Simulation summary

- MgSe4Te2Zn5 (space group P31m, #157): AM05 hole mass (harmonic mean over directions) 0.299 m_e
- dicalcium cuprate (space group Immm, #71), -1% strain applied along the [100] axis: r2SCAN lowest optical phonon at the zone centre (negative if imaginary) 164.9 cm⁻¹
- alpha-lithium oxide: PBEsol lowest optical phonon at the zone centre (negative if imaginary) 443.5 cm⁻¹, mean electronic relative permittivity 2.945, long-wavelength refractive index (mean over directions) 1.716, birefringence (extraordinary less ordinary index) 0.000 [measured: electronic permittivity 2.68 (infrared reflectivity), refractive index 1.644 (at 589 nm, handbook value)]
- CrFeCoSi (space group F-43m): r2SCAN (remark: doubtful) lowest optical phonon at the zone centre (negative if imaginary) 254.9 cm⁻¹
- Co2MnTa2V (space group C2/m, #12): PBEsol magnetic moment 0.15 μB/atom
- AgAuPd2Sc2 (space group Amm2, #38): HSE12s density of states within about 0.2 eV of the Fermi level 0.485 states/eV per atom
- perovskite-type BLaRh3: BLYP density of states within about 0.2 eV of the Fermi level 0.811 states/eV per atom
- strontium aluminum niobate (space group Fm-3m, #225), +0.8% strain applied along the [110] axis: r2SCAN+D3(BJ)-ATM lowest optical phonon at the zone centre (negative if imaginary) 28.02 cm⁻¹, mean electronic relative permittivity 4.238, long-wavelength refractive index (mean over directions) 2.058
- Co4Ge2Ni3 (space group P-3m1, #164): PBEsol transverse speed of sound in a polycrystal 2.251 km/s, elastic Debye temperature 342.0 K
- Ni4AgIn (space group Cmmm): r2SCAN lowest optical phonon at the zone centre (negative if imaginary) 96.93 cm⁻¹
- NiPtTiZn (space group I-4m2, #119), ε = -2.25% along [100], all other strain components zero: r2SCAN mean distance to the nearest neighbour 2.616 Å, shortest distance from Pt to its first shell of neighbours 2.628 Å, longest distance from Pt to its first shell of neighbours 2.692 Å
- AlGaLaPd (space group R3m, #160): LDA density of states within about 0.2 eV of the Fermi level 0.675 states/eV per atom, mean Fermi velocity 3.762 10⁵ m/s
- CuIrSc2 (space group Fm-3m, #225): PET-OMAD-S (machine-learned potential) longitudinal speed of sound in a polycrystal 4.689 km/s, transverse speed of sound in a polycrystal 2.340 km/s, elastic Debye temperature 308.2 K
- nickel metasilicate (space group R3c, #161): LDA magnetic moment 0.40 μB/atom
- stannite CdCu2SiTe4 (space group I-42m, #121): HSE06 calculated smallest direct gap 1.315 eV
- BaO6SrZr2 (space group I-42m, #121): G0W0+BSE binding energy of the lowest direct exciton 0.498 eV, refractive index at 589 nm with excitons 2.192